Computed values

ScGaN2 in P3m1 by DFT (PBEsol) => lowest optical phonon at the zone centre (negative if imaginary) 144.8 cm⁻¹, mean lattice thermal conductivity at 300 K 47.60 W/(m K), lattice thermal conductivity across the c axis at 300 K 52.74 W/(m K), mean lattice thermal conductivity at 300 K with a single isotope of each element 49.00 W/(m K)
brucite MgH2O2 in P-3m1 by PBE+D3(BJ) => mean electron mass 0.43 electron masses
zinc-blende AlP, -1% (001) biaxial strain by DFT (PBEsol) (remark: without LO-TO splitting) => top optical phonon 442 cm⁻¹ [measured: unstrained AlP (zincblende, F-43m): zone-centre TO phonon = 54.5 meV, or 440 cm⁻¹]
rhombohedral TlBiS2 in R-3m, at 2 GPa by DFT (PBEsol) => volume 25.1 Å³ per atom [measured: TlBiS2 (R-3m) at ambient pressure: volume = 26.59 Å³/atom (295 K, diffraction)]
hexagonal InCu2Sb in P-6m2 by DFT (PBEsol) => resistivity at 300 K 7.1 μΩ cm
rock-salt ScN by WC+SOC => density of states within about 0.2 eV of the Fermi level 0.028 states/eV per atom
cubic Cu2O in Pn-3m, -1.5% (001) biaxial strain by LDA (VWN) => calculated band gap 0.56 eV [measured: unstrained Cu2O (cuprite, Pn-3m): band gap = 2.1 eV]
antifluorite Mg2Sn in Fm-3m, at the lattice parameters of Mg2Pb by WC => density of states within about 0.2 eV of the Fermi level 0.085 states/eV per atom
rock-salt CaS in Fm-3m, under uniaxial strain of +1% in the [001] direction by r²SCAN+rVV10 => hole mass (harmonic mean over directions) 0.518 m_e, energy relative to the unstrained cell 1.006 meV/atom, uniaxial stress, positive in tension 1.299 GPa
galena (PbS) in Fm-3m, at 2 GPa by DFT-LDA => bulk modulus 74 GPa [measured: PbS (galena, Fm-3m) at ambient pressure: bulk modulus = 52.88 GPa (298 K)]
Ca2MgWO6 in Fm-3m by vdW-DF2 => volume 12.6 Å³ per atom [measured: Ca2MgWO6 (P21/c): volume = 11.60 Å³/atom (293 K, diffraction)]
hexagonal YAuGe in P63mc by r²SCAN+D3(BJ)-ATM+SOC => volume 20.6 Å³ per atom [measured: volume = 20.52 Å³/atom (diffraction)]